Calculations on a neutral In vacancy (V(In)) in Ga₅In₂P₇ [Imm2, no. 44] (28 atoms per supercell) with r2SCAN+D3(BJ)-ATM (remark: doubtful: the moment doesn't fit the electron count, so bands are partly filled on this k-mesh) yield a calculated largest spacing between adjacent energy levels near the Fermi level of 1.207 eV and a calculated energy separation between the highest filled and lowest empty states of 0.000 eV. Calculations on Cs₂Pt₃S₄ [Fmmm, no. 69] with DFT (PBEsol) yield a calculated energy gap of 1.54 eV. With PBE+D3(BJ), we obtain for Te₄TiZr [P2/m, no. 10] a heat of formation of -0.78 eV/atom. Experimentally, SnO2 (P42/mnm) has a = 4.734, c = 3.185 Å (rutile) and a density of 7 g/cm³ (cassiterite, synthetic). With DFT (PBE), we obtain for rutile stannic oxide an a-axis lattice constant of 4.827 Å, a unit cell dimension c of 3.238 Å, a density ρ of 6.633 g/cm³, a mean nearest-neighbour distance of 2.089 Å and a minimum interatomic distance of 2.089 Å. In the lab, undoped SbSI (Pnma) shows a band gap of 1.9 eV (powder, room-temperature diffuse reflectance). Calculations on Br substituting for I in SbSI [Pnma] (1 in 8) with HSE06@PBE yield a calculated largest spacing between adjacent energy levels near the Fermi level of 2.221 eV and a calculated energy separation between the highest filled and lowest empty states of 2.221 eV. With r2SCAN meta-GGA, we obtain for F substituting for H in AcH2 [Fm-3m] (1 in 32) an a-axis lattice constant of 5.920 Å, an average distance from the dopant site to its 4 nearest neighbors of 2.606 Å and an atomic volume change ΔΩ/Ω0 of 0.198 %. In the lab, SiC (F-43m) shows a = 4.36 Å (3C, 300 K) and a density of 3.21 g/cm³ (β, cubic, theoretical). With DFT (PBE), we obtain for zinc-blende carborundum an a-axis lattice constant of 4.379 Å, a density ρ of 3.171 g/cm³, a mean nearest-neighbour distance of 1.896 Å and an average distance between C and its 4 nearest neighbours of 1.896 Å. Calculations on TiSiO₄ (titanium orthosilicate) [P2, no. 3] with DFT-LDA yield a V/N of 14.1 Å³/atom. With PBE+D3(BJ), we obtain for an I-on-Se substitution (I(Se)) (next to 3 Hf) in HfSe₂Te₂Zr [P3m1, no. 156] (substitution level 1/8) an energy of substitution of 0.30 eV. Calculations on Au₃W [Fm3̄m, no. 225] with AM05 (remark: doubtful: the cell and its end members may not have kept one structure) yield an alloy formation energy referenced to the Im3̄m phases of gold and tungsten of 524.1 meV per atom. With PBEsol+D3(BJ), we obtain for the (11-20) surface of CdZnSSe [P3m1] (4.1 Å film) a conduction band minimum below the vacuum level of 3.71 eV. Calculations on a neutral Ge-on-Sn antisite defect (Ge(Sn)) in GeO₄Sn [Pnc2, no. 30] (24 atoms per supercell) with PBE+D3(BJ) yield a calculated largest spacing between adjacent energy levels near the Fermi level of 1.077 eV and a calculated energy separation between the highest filled and lowest empty states of 1.077 eV. Calculations on a neutral W vacancy (V(W)) in NbS₄W [P6̄m2, no. 187] (24 atoms per supercell) with DFT-LDA yield an average DOS within approximately ±0.4 eV of the Fermi level of 0.681 states/eV per atom. Calculations on the (110) surface of rock-salt lanthanum monoantimonide (6.8 Å thin film) with DFT (PBE) (remark: doubtful: it includes the strain energy of another functional's geometry) yield a specific surface energy of 0.96 J m-2. Calculations on a neutral Mg vacancy (V(Mg)) (next to 6 Mg and 6 Sn) in Mg₂Sn (dimagnesium stannide) [P6̄2m, no. 189] (36-site supercell, μ_Sn at the Sn-rich limit) with DFT-LDA yield an energy of formation of 0.29 eV. With r2SCAN meta-GGA, we obtain for Ga substituting for Sn in SnSi3 [P21/m] (1 in 8) an energy of substitution of -0.90 eV. Calculations on the (001) surface of AuGa [Pnma, no. 62] (12.6 Å thin film) with r2SCAN meta-GGA yield a workfunction of 4.28 eV. With r2SCAN meta-GGA, we obtain for Hf3Mo2WN6 [P-62m] a V/N of 10.8 Å³/atom. With PET-MAD-S 1.6 (machine-learned potential), we obtain for the (112̄0) surface of PtSn₂Zn [P3̄m1, no. 164] (4.4 Å thin film) a specific surface energy of 0.82 J m-2. Calculations on the (11-20) surface of GeSi4C [P3m1] (5.4 Å film) with DFT (PBEsol) yield a calculated energy gap of 0.00 eV. With DFT (PBE), we obtain for a neutral Al-on-Sc antisite in ScAlN2 [R-3m] (28-atom cell) a mean radial shift ⟨Δr⟩ of the defect's first neighbours (negative if inward) of -0.084 Å and a maximum host-atom displacement Δr_max of 0.087 Å. Calculations on the (010) surface of AlTaO4 [Pbcn] (5.6 Å film) with DFT (PBE) yield an ionisation energy of 7.50 eV. With DFT (PBE), we obtain for the (111) surface of L12 InLa₃ (11.7 Å thin film) (remark: doubtful) an average DOS within approximately ±0.2 eV of the Fermi level of 1.369 states/eV per atom. Calculations on the (100) surface of GeN₂OSi [P2₁, no. 4] (19.3 Å thin film) with DFT (PBE) yield a mean nearest-neighbour distance of 1.708 Å, a film thickness measured between the outermost atomic centers of 17.89 Å and a minimum interatomic distance of 1.623 Å.